Calculated properties

MgGa2Se3Te in C2, monoclinic | HSE | formation energy -0.83 eV/atom
24R-silicon carbide in R3m, rhombohedral, Cd_Si (site 1 of 8), doped with 12.5% cadmium | GFN1-xTB (tight binding) | calculated widest gap near the Fermi level 1.154 eV | calculated gap between filled and empty levels 0.000 eV; vs experimental value: undoped SiC (24-layer polytype, R3m): band gap 2.73 eV (optical)
Ti5Te8 in C2/m, monoclinic, neutral Ti_i, calculated in a cell of 26 atoms | r²SCAN | largest shift of a host atom 0.168 Å
NbW2 in Cmmm, orthorhombic, (1 0 0) face, 4.8 Å thin film | r2SCAN+rVV10 | density of states within about 0.2 eV of the Fermi level 1.035 states/eV per atom